Calculated properties

With PBE, we obtain for BaPbO2S (P4/mmm) a mass density of 6.612 g/cc, an avg. NN distance rNN of 2.478 Å, a unit-cell parameter a of 4.428 Å, a unit-cell parameter c of 5.233 Å and a mean bond length between the Pb site and its 4 nearest neighbours of 2.214 Å.
Calculations on Ti₂PbC MAX phase ((0001) biaxial strain, ε = +1.5%) with PET-OMAD-S (machine-learned potential) yield a mean atomic volume of 15.5 A^3/atom.
Calculations on Nb₇Cu₆ (R-3m, no. 166) with SevenNet-0 (machine-learned potential) (remark: without LO-TO splitting) yield a highest Γ-point phonon frequency of 272 cm-1.
With PBE0@PBE, we obtain for AlNO4 (P3121) a calculated direct gap Eg,dir of 8.780 eV.
Calculations on ordered Mg₀.₆Zn₀.₄O (I4/mmm, no. 139) (under an applied pressure of 20 GPa) with vdW-DF-cx yield a mean atomic volume of 8.8 A^3/atom.
With r²SCAN+D3(BJ), we obtain for ordered MoS₁.₅Te₀.₅ (P3m1, no. 156) ((0001) biaxial strain, ε = -4.5%) a mean atomic volume of 18.1 A^3/atom.
Calculations on AlB₃As₄ (P-43m, no. 215) ((001) biaxial strain, ε = -3%) with LDA yield a direction-averaged hole mass mh (harmonic mean) of 0.230 mₑ.
With r2SCAN, we obtain for ZrWN₂ (P-6, no. 174) ((0001) biaxial strain, ε = -3%) an electronic density of states near the Fermi level (within about 0.4 eV) of 0.144 states/eV per atom, a strain energy of 43.06 meV per atom and a mean in-plane stress σ∥ (positive = tensile) of -19.75 GPa.
With HSE06@PBE, we obtain for SnSi₅C₆ (P3m1, no. 156) (under an applied pressure of 6 GPa) a calculated electronic band gap of 1.49 eV.
Calculations on a sheet of NbS2 with PBE (remark: without LO-TO splitting) yield a highest Γ-point phonon frequency of 375 cm-1.
Calculations on beta-TiPt with TPSS yield an electronic density of states near the Fermi level (within about 0.2 eV) of 1.427 states/eV per atom and a Fermi-surface average of vF of 3.899 10⁵ m/s.
Calculations on Cd₆S₃Se₂Te (P3m1, no. 156) with Stillinger-Weber (force field) (remark: without LO-TO splitting) yield a highest Γ-point phonon frequency of 364 cm-1.
Calculations on InVP₂Cl₂ (Amm2, no. 38) with PBE+D3(BJ) yield an enthalpy of formation of -0.43 eV per atom.
With rSCAN, we obtain for an isolated sheet of gallium(II) sulfide (GaS) a CBM depth below vacuum of 3.70 eV.
Calculations on ordered Ge₀.₃Si₀.₇ (Imm2, no. 44) (under an applied pressure of 6 GPa) with PET-MAD-S 1.6 (machine-learned potential) yield a mean atomic volume of 19.6 A^3/atom.
With Stillinger-Weber (force field), we obtain for Hg4S3Se (P3m1) a stiffness matrix element C44 of 20.44 GPa, a ν_VRH of 0.341, a vL (polycrystal) of 3.461 km/s, a transverse elastic wave velocity in the polycrystal of 1.700 km/s and a Debye characteristic temperature from elastic data of 192.2 K.
With PBEsol, we obtain for CsW₂N₆ (Fd-3m, no. 227) an electronic density of states near the Fermi level (within about 0.4 eV) of 0.990 states/eV per atom.
Calculations on Rb₂MnO₂ (Pbcn, no. 60) with PBE+U yield a net magnetization of 0.00 μB/atom.
Calculations on InCu₇O₄ (R-3m, no. 166) (under an applied pressure of 4 GPa) with PBE yield a ΔV/V of -5.576 %.
Calculations on RuNiGe₄ (R-3m, no. 166) ((10-10) biaxial strain, ε = +1%) with r2SCAN yield a unit-cell parameter c of 20.40 Å, a mass density of 7.717 g/cc, an avg. NN distance rNN of 2.475 Å, a distance from nickel to the closest atom in its first coordination shell of 2.462 Å, a longest Ni–X distance (X = first-shell neighbor) of 2.495 Å and a strain perpendicular to the (10-10) plane of -1.317 %.
Calculations on Mg₂ScGa₃O₈ (Cm, no. 8) (+1.5% biaxial strain in (001), no Poisson relaxation) with LDA yield a calculated direct gap Eg,dir of 2.208 eV.
Calculations on LaNdO₃ (P3m1, no. 156) ((0001) biaxial strain, ε = +1.6%) with PBEsol0 yield a net magnetization of 0.60 μB/atom.
Calculations on SnGe₂SeTe₂ (P3m1, no. 156) ((0001) biaxial strain, ε = +1.5%) with HSE06@PBE yield a calculated electronic band gap of 0.47 eV.
With LDA, we obtain for beta-dimolybdenum nitride an enthalpy of formation of -0.58 eV per atom. Experiment gives it a formation enthalpy of -81.89 kJ/mol, or -0.2829 eV/atom (powder, 298 K, combustion calorimetry).
With LDA, we obtain for ZnV₂Se₄ (Fd-3m, no. 227) a maximum spin magnetic moment on a single atom of 1.789 μB.
Calculations on Tl2CdSnTe4 (I-42m) with PBE yield a direction-averaged hole mass mh (harmonic mean) of 0.444 mₑ.
Calculations on PbMgSeTe (P3m1, no. 156) (under an applied pressure of 3 GPa) with PBEsol yield a ΔV/V of -8.062 %.
With PET-OMat-S (machine-learned potential), we obtain for AuAg2In (P3m1) a G_VRH of 13.31 GPa, a Hill Young's modulus EH of 37.45 GPa, a stiffness matrix element C11 of 68.26 GPa, a stiffness matrix element C12 of 55.98 GPa, a stiffness matrix element C13 of 73.61 GPa and a stiffness matrix element C33 of 126.8 GPa.
With r2SCAN, we obtain for ordered Hf₀.₂Zr₀.₈O₂ (I4/m, no. 87) a lowest optical-branch frequency at the BZ center (negative for an imaginary mode) of 113.9 cm-1.
Calculations on InGa₂PBi₂ (I-4m2, no. 119) ((001) biaxial strain, ε = +3%) with PBEsol yield a strain perpendicular to the (001) plane of -3.356 %.
Calculations on Mg₂SnGeN₄ (Pc, no. 7) (-2% [001] uniaxial strain) with PBEsol yield a longest Mg–X distance (X = first-shell neighbor) of 2.105 Å and an average Poisson strain of 0.582 %.
Calculations on zinc blende aluminium phosphide (F-43m, no. 216) (+0.75% shear, axes [110] and [001]) with GFN1-xTB (tight binding) yield a strain energy of 0.182 meV per atom and a stress in shear of 0.361 GPa.